compound; symmetry; case; theory; remark; result; measured
Al2AsSb; P3m1; -; DFT (PBE); -; "Hill shear modulus 32.35 GPa; Hill-averaged Young's modulus 81.47 GPa; elastic stiffness constant C11 103.0 GPa; elastic stiffness constant C12 36.71 GPa; elastic stiffness constant C13 26.82 GPa"; -
BaPbOS; No. 160; +2% [0001] uniaxial strain; RPBE; -; electron band mass 0.30 m₀; -
w-BN; P63mc; -1.5% uniaxial strain along [0001]; DFT-LDA; -; static dielectric constant ε0 7; unstrained BN (phase not stated): static permittivity = 4.1 (ceramic, at 1 MHz)
SnSi7C8; No. 156; -; DFT (PBE); -; electron band mass 0.38 m₀; -
CdTiO2S; No. 123; -; DFT (PBE); -; electronic density of states near the Fermi level (within about 0.2 eV) 0.138 states/eV per atom; -
InGaAlN3; No. 156; ε_biax = -2.25% in the (0001) plane, all other strains zero; DFT (PBE); doubtful; hole effective mass (harmonic mean over directions) 0.411 m₀; -
KSbO3; R-3; -; PBE0@PBE; -; theoretical energy gap 5.4 eV; -
PtCu2; No. 139; -; DFT (PBE); -; "electronic density of states near the Fermi level (within about 0.2 eV) 0.354 states/eV per atom; mean Fermi speed 8.171 10⁵ m/s"; -
MgAl2O4; No. 74; -1.2% (010) biaxial strain; DFT (PBE); without LO-TO splitting; maximum zone-center phonon frequency (no LO-TO splitting) 749 cm⁻¹; unstrained MgAl2O4 (cubic spinel, Fd-3m): highest zone-centre phonon = 768 cm⁻¹ (single crystal, confocal Raman)
beta-cristobalite-like CO2; -; -; r²SCAN+D3(BJ)-ATM; without LO-TO splitting; maximum zone-center phonon frequency (no LO-TO splitting) 1114 cm⁻¹; CO2 (alpha-CO2 (cubic), Pa-3): highest zone-centre phonon = 2344 cm⁻¹ (film, 65 K, infrared transmission spectroscopy)
CsInS2; No. 122; -; DFT-LDA; -; theoretical minimum direct band gap 1.772 eV; -
KAlHf2O6; No. 38; -; DFT-LDA; -; cell volume per atom 17 Å3/atom; -